Simulation summary

r²SCAN predicts that ErScO3 (P63cm) (remark: 4f levels left out) has a computed direct band gap of 3.64 eV.

HSE06 gives CaScTcH6 (F-43m) a computed direct band gap of 2.90 eV.

r²SCAN predicts that LaB2N3 (Cmc21) has a computed direct band gap of 2.13 eV.

HSE06 gives LiBaP (P213) a computed direct band gap of 2.53 eV.

HSE06 gives triclinic sodium mercury tin fluoride Na₃Hg₆Sn₄F₂₃ (No. 1) a computed direct band gap of 3.27 eV.

As measured, TlI (Cmcm) has a band gap of 2.8 eV. r2SCAN+rVV10 predicts that NaCl-type thallous iodide has a computed direct band gap of 2.26 eV.

HSE06 predicts that orthorhombic Bi2 O12 P2 Pb2 Si1 (No. 24) has a computed direct band gap of 3.62 eV.

HSE06 predicts that K2Pb(CO3)2 (R-3m) has a computed direct band gap of 4.81 eV and a computed band gap in the presence of spin-orbit coupling of 4.27 eV.

In experiments on MgSnN2 (alloy, Fm-3m), the band gap is 2.3 eV. HSE06 predicts that MgSnN2 (I-42d) has a computed direct band gap of 2.23 eV, a mass density of 5.13 g/cm3 and an energy relative to the most stable decomposition products of 24 meV/atom.

HSE06 gives monoclinic ordered Cs₀.₅Li₀.₅F (No. 15) a computed direct band gap of 8.59 eV.

r²SCAN predicts that monoclinic ordered BaCd₀.₅Zn₀.₅O₂ (No. 8) has a computed direct band gap of 2.20 eV.

HSE06 gives rhombohedral C1 N2 Pb2 S1 (No. 166) a computed direct band gap of 1.91 eV.